Simulation summary

[DFT-r2SCAN] MgAlSiN3 (Cc, #9): energy of formation = -1.46 eV per atom
[DFT-r2SCAN] Zr2Ru3In2 (I4/mmm, #139): energy of formation = -0.44 eV per atom
[r2SCAN+rVV10] copper(I) selenide (Pnnm, #58): energy of formation = -0.08 eV per atom [expt.: Cu2Se (phase not stated): formation enthalpy = -59 kJ/mol (298 K)]
[r2SCANh] BaUO4 (Pbcm): energy of formation = -3.50 eV per atom [expt.: formation enthalpy = -1993.8 kJ/mol (298.15 K, solution calorimetry)]
[r2SCAN+rVV10] cadmium telluride (Ima2, #46): energy of formation = -0.43 eV per atom [expt.: CdTe (ZnS type, F-43m): formation enthalpy = -24.33 kcal/mol, or -0.5275 eV/atom (298 K)]
[DFT-r2SCAN] Fe2RhAl2 (I4/mmm, #139): energy of formation = -0.58 eV per atom
[DFT-r2SCAN] FeB-type NdPt: energy of formation = -1.25 eV per atom [expt.: formation enthalpy = -1.082 eV/atom (direct synthesis calorimetry at 1477 K)]
[r2SCAN+rVV10] MgBeS2 (I-42d, #122): energy of formation = -1.39 eV per atom
[r2SCAN+rVV10] SbAsTe3 (P3c1, #158), without spin polarization: energy of formation = -0.04 eV per atom
[r2SCAN+U] Mn2InSbO6 (R3, #146): energy of formation = -1.91 eV per atom
[DFT-r2SCAN] LuZn8Co15S32 (R-3m, #166): energy of formation = -0.70 eV per atom
[DFT-r2SCAN] NaBa7Sr16Fe16N32 (Pm, #6): energy of formation = -0.64 eV per atom
[DFT-r2SCAN] LiRuAlSi (P4mm): energy of formation = -0.46 eV per atom
[DFT-r2SCAN] ThAl3 (Pm-3m, #221): energy of formation = -0.30 eV per atom [expt.: ThAl3 (P63/mmc): formation enthalpy = -26.7 kcal/mol, or -0.289 eV/atom (298 K)]
[DFT-r2SCAN] CrHfNb10Te16 (Pm, #6): energy of formation = -0.55 eV per atom
[DFT-r2SCAN] tantalum pentoxide (C2/m, #12): energy of formation = -3.08 eV per atom [expt.: Ta2O5 (phase not stated): formation enthalpy = -2091.6 kJ/mol (298 K)]
[r2SCAN+rVV10] rock-salt lanthanum antimonide (Fm-3m, #225): energy of formation = -1.52 eV per atom [expt.: formation enthalpy = -261.1 kJ/mol, or -1.353 eV/atom (300 K, direct-reaction isoperibol calorimetry)]
[DFT-r2SCAN] Mn2Ga9 (P21/c, #14): energy of formation = -0.02 eV per atom
[r2SCAN+U] NbWO5 (C2/c, #15): energy of formation = -2.53 eV per atom
[DFT-HSE06] Li6TeS2 (Immm, #71): energy of formation = -1.33 eV per atom
[r2SCAN+rVV10] GdVAs30Te16Se32 (Cm, #8): energy of formation = -0.17 eV per atom
[DFT-r2SCAN] Cs4SnSe4 (P-43m, #215): energy of formation = -1.18 eV per atom
[DFT-r2SCAN] ReAu11Bi6Sb12Te6 (P-3, #147): energy of formation = -0.03 eV per atom
[r2SCAN+rVV10] LiPrO2 (P21/c, #14): energy of formation = -3.04 eV per atom
[DFT-r2SCAN] ZnSCl2 (P1, #1): energy of formation = -1.02 eV per atom
[DFT-r2SCAN] CoCu7Al6 (R-3m, #166): energy of formation = -0.26 eV per atom
[DFT-r2SCAN] Mo2GaN (P-6m2, #187): energy of formation = -0.28 eV per atom
[r2SCAN+rVV10] Ba5La3Sb6 (P21, #4): energy of formation = -1.35 eV per atom
[DFT-r2SCAN] Co39Ni40 (I4/m, #87): energy of formation = 0.01 eV per atom
[HSEsol] Cs16Ag7Bi8InBr48 (R3, #146): energy of formation = -1.23 eV per atom
[r2SCAN+rVV10] AlSiO2(AsO4) (P212121, #19): energy of formation = -2.44 eV per atom
[DFT-r2SCAN] BeGaAl2GeN5 (C2221, #20): energy of formation = -1.05 eV per atom